DFT results

With r2SCAN, we obtain for the (11-20) face of MoTiC<sub>2</sub> in P-6m2 (5.4 Å film) a theoretical band gap E<sub>g</sub> of 0.00 eV.
Calculations on the (001) face of AlPO<sub>4</sub> (aluminum phosphate) in P2<sub>1</sub> (4.5 Å film) with MACE-MPA-0 (machine-learned potential) yield a γ<sub>surf</sub> of 0.46 J/m².
Calculations on Fe<sub>2</sub>AsI in P-6m2 with MACE-MPA-0 (machine-learned potential) yield a min. optical phonon freq. at Γ (imag. as negative) of 55.42 cm-1.
Calculations on Hf3CN2 in P-3m1 with PET-OMat-S (machine-learned potential) yield a min. optical phonon freq. at Γ (imag. as negative) of 94.83 cm-1.
With PBE, we obtain for the As<sub>Sn</sub> defect (next to 4 Hf, 4 Ni and 2 Ti) in HfTiNi<sub>2</sub>Sn<sub>2</sub> in Pmn2<sub>1</sub> (1 in 8) a theoretical largest energy gap near the Fermi level of 0.441 eV and a theoretical energy separation between the highest filled and lowest empty states of 0.000 eV.
Calculations on the Pb<sub>Ti</sub> defect (6-fold site) in TiO (titanium monoxide) in P-62m (16.7% Pb) with r2SCAN+SOC yield a D(E) averaged from about 0.4 eV below to about 0.4 eV above E<sub>F</sub> of 0.334 states/eV per atom.
As measured, GaTaO4 (P2/c) has a band gap of 4.61 eV (powder, diffuse reflectance). Calculations on GaTaO<sub>4</sub> (gallium tantalate) in I-4m2 with PBE yield a theoretical band gap E<sub>g</sub> of 2.53 eV.
Calculations on the neutral Vac<sub>Na</sub> defect (next to 6 Br) in Na<sub>2</sub>NBr in P-6m2 (32-atom cell, from the pure elements) with PBEsol yield a ΔE<sub>f</sub> of 0.77 eV.